First-principles data

1. HfS4Se6Ti4 in P3m1, -2.4% uniaxial strain along [1-100]: rVV10 (remark: without LO-TO splitting) highest zone-center phonon 346 cm⁻¹
2. RbAu3Si in R3m: N12 elastic constant C44 22.17 GPa, Poisson's ratio (Hill average) 0.357, longitudinal speed of sound in a polycrystal 3.004 km/s, transverse speed of sound in a polycrystal 1.417 km/s, elastic Debye temperature 166.9 K
3. anti-rutile dititanium nitride, -1.5% uniaxial strain along [110]: SCAN density of states within about 0.2 eV of the Fermi level 0.459 states/eV per atom
4. Cs3NaMoWO8 in P3m1: PET-OMAD-S (machine-learned potential) bulk modulus 25 GPa
5. Sc6P3TeSe2 in C2/m: DFT-PBEsol elastic Debye temperature 442.8 K
6. Sc2TiSe4 in Cmmm: DFT-r2SCAN (remark: doubtful) volume 22.2 Å³ per atom
7. AsK in Cmcm: DFT (LDA) density of states within about 0.2 eV of the Fermi level 0.324 states/eV per atom
8. MoNb3Ta2 in Amm2: DFT-PBEsol lowest optical phonon at the zone centre (negative if imaginary) 121.7 cm⁻¹, electron-phonon coupling constant λ 0.834, electrons' mean free path at 300 K 3.848 nm
9. spinel magnesium indium oxide in Fd-3m: M05 theoretical band gap 4.61 eV
10. ZrNiCuAl in P-3m1: r2SCAN-L volume 15.0 Å³ per atom
11. AgAl7 in P4/mmm: DFT-HSE06 formation energy 0.01 eV per atom
12. Be3CdSe3Te in R3m: DFT-PBEsol theoretical band gap 1.66 eV
13. AlGeTa6 in Pm-3: MACE-MPA-0 (machine-learned potential) shear modulus (Hill average) 84.24 GPa, Young's modulus (Hill average) 219.1 GPa, elastic constant C11 321.3 GPa, elastic constant C12 114.2 GPa, elastic constant C44 73.35 GPa, Poisson's ratio (Hill average) 0.301
14. Mg2BeHgZn2Te4S2 in P1: DFT-HSE06 (remark: doubtful: it includes the strain energy of another functional's geometry) formation energy -0.77 eV per atom
15. PtRh2Sn in P4/mmm: PET-OMat-S (machine-learned potential) bulk modulus 189 GPa
16. TiGeO4 in Cmmm, +1.5% uniaxial strain along [001]: DFT-r2SCAN longest distance from O to its first shell of neighbours 1.982 Å, mean transverse strain -0.482 %
17. MgS3Zn2 in Imm2: AM05 volume 20.5 Å³ per atom
18. BaSiTe3 in P-1: r2SCAN+D4 theoretical band gap 1.32 eV
19. Ag2Pt2Zn in I4/mmm: DFT-HSE06 density of states within about 0.2 eV of the Fermi level 0.244 states/eV per atom, shear modulus (Hill average) 45.81 GPa, Young's modulus (Hill average) 124.3 GPa, elastic constant C11 221.4 GPa, elastic constant C12 79.15 GPa, elastic constant C13 132.8 GPa
20. zinc blende Si0.5Ge0.5: PBEsol+SOC theoretical smallest direct gap 1.592 eV
21. HgSeSn3Te3 in Amm2: DFT-PBEsol density of states within about 0.2 eV of the Fermi level 0.139 states/eV per atom, shear modulus (Hill average) 17.23 GPa, Young's modulus (Hill average) 43.88 GPa, Poisson's ratio (Hill average) 0.274, longitudinal speed of sound in a polycrystal 2.778 km/s, transverse speed of sound in a polycrystal 1.551 km/s
22. Be2MgSe5Zn2 in R3m: DFT-r2SCAN (remark: without LO-TO splitting) highest zone-center phonon 546 cm⁻¹
23. ordered Sr0.5Ba0.5O2 in C2/m: DFT-r2SCAN volume 15.3 Å³ per atom
24. CaAuSb in P63mc, -1.2% uniaxial strain along [1-100]: PET-OMat-S (machine-learned potential) volume 25.4 Å³ per atom; vs experiment: unstrained CaAuSb (P63/mmc): volume 23.85 Å³/atom (diffraction)